Within HSE06, Mg3TiNi4 (P4/mmm) (remark: doubtful: it includes the strain energy of another functional's geometry) is found to have a formation enthalpy of -0.24 eV atom⁻¹. Within WC, Mg3IrAu2 (#123) is found to have a N(E) within ~0.2 eV of E_F of 0.280 states/eV per atom. The (100) surface of SrMg2Rh2 (#127) (slab thickness = 3.9 Å) was studied in HISS (remark: doubtful: it includes the strain energy of another functional's geometry), where its surface formation energy equals 1.12 J m-2. Within PBEsol, the (11-20) surface of Al5P2Sb3 (#160) (slab thickness = 4.2 Å) is found to have a surface formation energy of 0.53 J m-2. Within MACE-MPA-0 (machine-learned potential), Ru3RhAl4 (#123) is found to have a formation enthalpy of -0.79 eV atom⁻¹. A (11-20) film of IrCo2Ni (about 8 Å thick) was studied in r²SCAN, where its N(E) within ~0.2 eV of E_F equals 0.880 states/eV per atom, its near-E_F spin polarization equals -62.18 % and its maximum spin magnetic moment on a single atom equals 2.191 μ_B. Within PBEsol, Ca3ScNBi2 (#71) is found to have a mean atomic volume of 24.4 Å³ per atom. The (100) surface of RhPdGa (#107) (slab thickness = 11.6 Å) was studied in r²SCAN, where its surface formation energy equals 2.01 J m-2. Within EAM (force field), Pd2Ag7 (#162) is found to have an elastic stiffness coefficient c44 of 29.77 GPa, a Poisson's ratio (Hill) of 0.357, an isotropic aggregate V_P of 3.796 km s⁻¹, a polycrystalline transverse sound velocity of 1.791 km s⁻¹ and a θ_D from the mean sound velocity of 235.9 K. C_i^0 in Hf10In3Sb3 (#189) (32-atom simulation cell, with respect to the elemental phases) was studied in N12 (remark: doubtful: it includes the strain energy of another functional's geometry), where its defect formation enthalpy ΔH_f equals -2.43 eV. In_Ga in RuGa (#123) (6.25% In-doped, under -1.5% (001) epitaxial strain) was studied in PBEsol, where its N(E) within ~0.4 eV of E_F equals 0.825 states/eV per atom. Sc_Te in paratellurite (tellurium dioxide) (substitution level 1/16) was studied in r²SCAN, where its cell length a equals 4.867 Å, its cell length c equals 7.521 Å, its ⟨d_NN⟩ (dopant site, 4-fold coordination) equals 2.036 Å and its change in cell volume per atom equals -1.435 %. Within LAK, v_Hg^0 (next to 1 Se and 3 Te) in Hg2ZnSeTe2 (#156) (24-atom simulation cell, with respect to the elemental phases) (remark: doubtful: it includes the strain energy of another functional's geometry) is found to have a defect formation enthalpy ΔH_f of 0.24 eV. Within SevenNet-l3i5 (machine-learned potential), Hf2V2C3 (#12) is found to have a softest optical mode frequency at q = 0 (negative if unstable) of 123.2 cm⁻¹. Within LDA, a two-dimensional structure of ZrSnS4 (#15) (2 monolayers) is found to have a m_e* of 0.55 mₑ. The (001) surface of Pt6Ni5P (Immm) (11.5 Å film) was studied in HSE06, where its net magnetization equals 0.66 Bohr magnetons per atom. Within HSE12s, a two-dimensional structure of TaO2I (#63) (layer number N = 1) is found to have a computed energy gap of 1.54 eV. Within MS-B86bl, Pd5Te (C2/m) (remark: doubtful: it includes the strain energy of another functional's geometry) is found to have a formation enthalpy of -0.24 eV atom⁻¹. Ag6GeSO8 (#141) was studied in AM05 (remark: doubtful: it includes the strain energy of another functional's geometry), where its formation enthalpy equals -0.73 eV atom⁻¹. The (001) surface of CuZrF6 (C2/m) (8.3 Å film) was studied in r²SCAN+D3(BJ)-ATM, where its VBM depth below vacuum equals 8.57 eV. Within HSE06@PBE, the (001) surface of scheelite-type calcium molybdate (#88) (slab thickness = 5.7 Å) is found to have a computed energy gap of 5.51 eV. Measurements on bulk CaMoO4 (tetragonal scheelite, I41/a) find a band gap of 3.79 eV (powder, UV-vis diffuse reflectance). Within HSE06, Sn_Al (next to 2 Al, 4 B and 8 Fe) in Fe4Al3B2 (#123) (substitution level 1/12) is found to have a N(E) within ~0.4 eV of E_F of 0.165 states/eV per atom. Within HSE06, Cl_O (4-fold site) in NiCu3O6 (#65) (substitution level 1/18) is found to have a N(E) within ~0.4 eV of E_F of 0.067 states/eV per atom, a near-E_F spin polarization of -99.05 %, a total spin moment per cell of 10 μ_B and a maximum spin magnetic moment on a single atom of 1.055 μ_B. The (100) surface of La4HfAs5 (#79) (slab thickness = 18.8 Å) was studied in HSE06, where its work function equals 3.18 eV. O_i^0 in Nb4Cr4CN3 (#38) (periodic cell with 24 atoms) was studied in r²SCAN, where its N(E) within ~0.4 eV of E_F equals 0.344 states/eV per atom. The (11-20) surface of WC-type HfS (P-6m2) (11.7 Å film) was studied in PBEsol, where its computed energy gap equals 0.00 eV. Within r²SCAN+D3(BJ), Zn_Al in AlBNP (#160) (substitution level 1/13) is found to have a cell length a of 3.149 Å, a cell length c of 15.91 Å, a ⟨d_NN⟩ (dopant site, 3-fold coordination) of 2.043 Å and a change in cell volume per atom of 0.235 %. A neutral Zr-on-Ni antisite (site 2 of 4) in ZrNi8Zn3 (P3m1) (36-atom cell) was studied in TASK, where its N(E) within ~0.4 eV of E_F equals 0.787 states/eV per atom. NaLiTi2Ir2Sn2 (#115) was studied in SCAN+rVV10 (remark: doubtful: it includes the strain energy of another functional's geometry), where its ΔE_mix vs. F-43m LiTiIrSn and F-43m NaTiIrSn equals 9.088 meV per atom. Within r²SCAN+rVV10, Hf_Co in Mn2CoGe (#216) (substitution level 1/8) is found to have a maximum spin magnetic moment on a single atom of 3.729 μ_B. Within MACE-MPA-0 (machine-learned potential), Al4Co4Ni4CuAg3 (#71) is found to have a polycrystalline transverse sound velocity of 2.775 km s⁻¹ and a θ_D from the mean sound velocity of 395.9 K. Within r²SCAN, N_O (site 4 of 4) in RbSO4F (#2) (substitution level 1/16) is found to have a total spin moment per cell of 1 μ_B and a maximum spin magnetic moment on a single atom of 0.499 μ_B.